Computed values

Fe2CoIr6 [P-31m], +4.5% biaxial strain in the (0001) plane, other dimensions held by PET-OMat-S (machine-learned potential) (remark: without LO-TO splitting) → highest zone-center phonon frequency 249 cm⁻¹
Mo$_{3}$AlCN [P$\bar{3}$m1] by PET-OMAD-S (machine-learned potential) (remark: doubtful: it relaxed to a cell whose proportions differ from the given one's by over 8%; without LO-TO splitting) → highest zone-center phonon frequency 698 cm⁻¹
La3CuSnSe7 [#173], uniaxially strained by -4.5% along [11-20] by GGA-PBEsol (remark: without LO-TO splitting) → highest zone-center phonon frequency 250 cm⁻¹
ordered In$_{0.5}$Ga$_{0.25}$Al$_{0.25}$S [I$\bar{4}$] by r²SCAN (remark: without LO-TO splitting) → highest zone-center phonon frequency 441 cm⁻¹
rock-salt TiC by LDA (remark: without LO-TO splitting) → highest zone-center phonon frequency 551 cm⁻¹
ordered In$_{0.5}$Ga$_{0.5}$S$_{0.75}$Se$_{0.25}$ [R3m], under biaxial strain of +2% in the (0001) plane by rVV10 (remark: without LO-TO splitting) → highest zone-center phonon frequency 287 cm⁻¹
BeZnSi2Bi4 [I-4] by GGA-PBEsol (remark: without LO-TO splitting) → highest zone-center phonon frequency 433 cm⁻¹
alpha-GeS, [010]–[100] shear strain: +4.5% by r2SCAN+rVV10 (remark: without LO-TO splitting) → highest zone-center phonon frequency 338 cm⁻¹
MgCdHg2Se4 [I-42m], +1.6% uniaxial strain along [100] by HSE (remark: without LO-TO splitting) → highest zone-center phonon frequency 271 cm⁻¹
ordered Cd$_{0.25}$Zn$_{0.75}$Se$_{0.75}$Te$_{0.25}$ [P3m1] by SevenNet-0 (machine-learned potential) (remark: without LO-TO splitting) → highest zone-center phonon frequency 203 cm⁻¹
AlGa$_{2}$NAs$_{2}$ [Imm2], uniaxial [100] strain of +2.25% by SevenNet-l3i5 (machine-learned potential) (remark: without LO-TO splitting) → highest zone-center phonon frequency 423 cm⁻¹
LaNaOS [P4/nmm] by optB88-vdW (remark: without LO-TO splitting) → highest zone-center phonon frequency 479 cm⁻¹
In$_{5}$N$_{2}$P$_{3}$ [R3m] by GGA-PBEsol (remark: without LO-TO splitting) → highest zone-center phonon frequency 516 cm⁻¹
Ca4Pt2FeNiN2 [I4/mmm] by MACE-MPA-0 (machine-learned potential) (remark: without LO-TO splitting) → highest zone-center phonon frequency 764 cm⁻¹
strontium nickel aluminum germanide SrNiAlGe$_{2}$ [I4mm] by GGA-PBEsol (remark: without LO-TO splitting) → highest zone-center phonon frequency 307 cm⁻¹
ZrGeO$_{4}$ [I4$_{1}$/a], +1.5% (001) biaxial strain, out-of-plane dimension fixed by r²SCAN (remark: without LO-TO splitting) → highest zone-center phonon frequency 762 cm⁻¹ [experimental value: unstrained ZrGeO4 (I41/a): highest zone-centre phonon 802 cm⁻¹ (powder, Raman spectroscopy)]
beryllium zinc sulfide BeZn$_{4}$S$_{5}$ [I$\bar{4}$m2], +2.4% (001) biaxial strain, out-of-plane dimension fixed by PET-OMAD-S+D3(BJ) (machine-learned potential) (remark: without LO-TO splitting) → highest zone-center phonon frequency 548 cm⁻¹
GaIn4As3P2 [R3m], at 3 GPa by GFN1-xTB (tight binding) (remark: without LO-TO splitting) → highest zone-center phonon frequency 369 cm⁻¹
copper mercury indium telluride CuHg$_{2}$InTe$_{4}$ [Cm], +3.6% (010) biaxial strain, out-of-plane dimension fixed by GGA-PBEsol (remark: without LO-TO splitting) → highest zone-center phonon frequency 150 cm⁻¹
NbFe2Ni [P4/mmm], at 2.5 GPa by GGA-PBEsol (remark: without LO-TO splitting) → highest zone-center phonon frequency 285 cm⁻¹
cadmium iridium fluoride CdIrF$_{6}$ [R$\bar{3}$] by GGA-PBEsol (remark: without LO-TO splitting) → highest zone-center phonon frequency 613 cm⁻¹
Y6InBiO2 [Fm-3m], +1% uniaxial strain along [110] by GGA-PBEsol (remark: without LO-TO splitting) → highest zone-center phonon frequency 384 cm⁻¹
rubidium sodium scandium sulfide RbNa$_{2}$Sc$_{3}$S$_{6}$ [Cm], same cell size and shape as RbNa$_{2}$Sc$_{3}$Se$_{6}$ by r²SCAN (remark: doubtful: a control may not isolate what it is meant to, or may not be quite as described; without LO-TO splitting) → highest zone-center phonon frequency 311 cm⁻¹
Sr-Au compound Sr$_{2}$Au [Fm$\bar{3}$m] by PET-OMAD-S (machine-learned potential) (remark: without LO-TO splitting) → highest zone-center phonon frequency 129 cm⁻¹